First-principles data

Li₅CuSb₂S₈ [P1, No. 1] | PET-OMAD-S (machine-learned potential) | bulk modulus 35 GPa
Ta₂Ti₅WMo₄ [I4/mmm, No. 139] | HSE06 | DOS near EF (about ±0.4 eV) 1.010 states/eV per atom
Sr₂Mg₂GaSn [Pmc2₁, No. 26] | LAK | DOS near EF (about ±0.4 eV) 0.456 states/eV per atom
CrFe₃Ir₄ [I4/mmm, No. 139], (100) face, film 5.6 angstroms in thickness | PBEsol (remark: doubtful) | E_vac − EF 5.14 eV
LiCO₂ [P2₁/c, No. 14], B-on-C substitution (B_{C}), substitution level 1/8 | vdW-DF-cx | total spin magnetic moment of the cell 1 Bohr magnetons | maximum local spin moment 0.190 Bohr magnetons
A15 Mo₃Ge | r²SCAN | length of lattice vector a 4.934 Å; vs lab value: a = 4.933 Å (polycrystal)
Ba3SnN [P63/mmc], (11-20) surface, 15.1 Å film | vdW-DF3-opt2 | DOS near EF (about ±0.2 eV) 0.911 states/eV per atom
In4SiCS2 [I-42m] | HSE06 | volume per atom 23.7 Å^3/atom
In4S3Se3 [Pm], sheet, 1 layer | sX-LDA | theoretical bandgap 0.96 eV
ScInS₂ [R3̄m, No. 166], (112̄0) face, film 3.7 angstroms in thickness | r²SCAN | theoretical bandgap 2.33 eV
Na₅InO₄ [Pmmn, No. 59] | LDA (remark: doubtful: it includes the strain energy of another functional's geometry) | ΔEf -1.64 eV atom⁻¹
Rb3KNa2Bi2 [P3m1], Te substituting for Bi (site 1 of 2), 1 in 8 | PBEsol (remark: doubtful) | total spin magnetic moment of the cell 0.215 Bohr magnetons | maximum local spin moment 0.009 Bohr magnetons